First-principles data

We ran PBE on ordered Mg0.5Cd0.5Al1.5In0.5S4 in R3m and found that its E_form is -0.96 eV per atom.
When a nanosheet of ordered Mo0.25W0.75S2 is calculated with PBEsol, the E_form is -0.92 eV per atom.
We ran PBEsol on In3P2Sb in Pm and found that its E_form is -0.12 eV per atom.
We ran r2SCAN on chalcopyrite InAgS2 in I-42d and found that its E_form is -0.58 eV per atom.
When the Au-Cu-Sn compound AuCuSn2 in Pnnm is calculated with LDA, the E_form is -0.14 eV per atom.
We ran r2SCAN on ordered Sn0.5Ge0.5Se in R3m (remark: doubtful: it includes the strain energy of another functional's geometry) and found that its E_form is -0.28 eV per atom.
When ordered In0.4Ga0.6As in C2 is calculated with PBE+D3(BJ) (remark: doubtful: it includes the strain energy of another functional's geometry), the E_form is -0.25 eV per atom.
We ran LAK on ordered Hf0.25Ti0.75O2 in Immm (remark: doubtful: it includes the strain energy of another functional's geometry) and found that its E_form is -3.51 eV per atom.
We ran PET-OMat-S (machine-learned potential) on ordered Mg0.75Cd0.25 in P63/mmc and found that its E_form is -0.08 eV per atom. In experiments on it, the formation enthalpy is -0.058 eV/atom (D019).
When Ba3PbS4O12 in Pm is calculated with SevenNet-l3i5 (machine-learned potential), the E_form is -1.97 eV per atom.
We ran PBE on SiO2 in Cc and found that its E_form is -2.81 eV per atom. Experimentally, it has a formation enthalpy of -907.4 kJ/mol (298.15 K, assessed thermochemical data).
When Co2GaAl in P4/mmm is calculated with SevenNet-l3i5 (machine-learned potential), the E_form is -0.47 eV per atom.
When MgBaLi2P2O8 in P-3 is calculated with PBE (remark: doubtful: it includes the strain energy of another functional's geometry), the E_form is -2.62 eV per atom.
When ordered WSe0.25Te1.75 in Pm is calculated with rev-vdW-DF2, the E_form is -0.02 eV per atom.
When Sb3Al3P2As4 in Cm is calculated with rev-vdW-DF2, the E_form is -0.16 eV per atom.
When TiSi2TaC4 in P3m1 is calculated with PBEsol (remark: doubtful: it includes the strain energy of another functional's geometry), the E_form is -0.06 eV per atom.